First-principles data

Li₃Ba₃YSc₂O₉ (C222₁) was studied in HSE06, where its theoretical energy gap equals 4.43 eV.
Within HSE06, CsBa2BiI2 (P-3m1) is found to have a theoretical energy gap of 1.62 eV.
NaBiS2 (C2/c) was studied in r2SCAN+rVV10, where its theoretical energy gap equals 1.49 eV. As measured, NaBiS2 (alloy, Fm-3m) has a band gap of 1.4 eV (nanostructure, optical absorption).
AgAlSeS (Pna2₁) was studied in DD-r2SCANH with spin-orbit coupling, where its theoretical energy gap equals 3.39 eV.
Within HSE06, CaSn₂Te₃ (Immm) is found to have a theoretical energy gap of 0.94 eV.
TlBa₄In₃O₁₀ (Pma2) was studied in HSE06, where its theoretical energy gap equals 1.74 eV.
Within G0W0 with spin-orbit coupling, Ca₃MgSnTe₅ (R3̄m) is found to have a theoretical energy gap of 1.02 eV.
Within HSE06, Be₈Sn₅Se₁₀Cl₁₆ (P1̄) is found to have a theoretical energy gap of 1.36 eV.
Sr₃AlN₃ (P6₃/m) was studied in r2SCAN+rVV10, where its theoretical energy gap equals 0.77 eV.
Within r2SCAN, ScSn (Cmcm) is found to have a theoretical energy gap of 0.00 eV.
Li₇AlNb₂O₁₀ (P1̄) was studied in HSE06, where its theoretical energy gap equals 5.60 eV.
BaYCuSe₃ (Cmcm) was studied in DD-r2SCANH with spin-orbit coupling, where its theoretical energy gap equals 2.03 eV.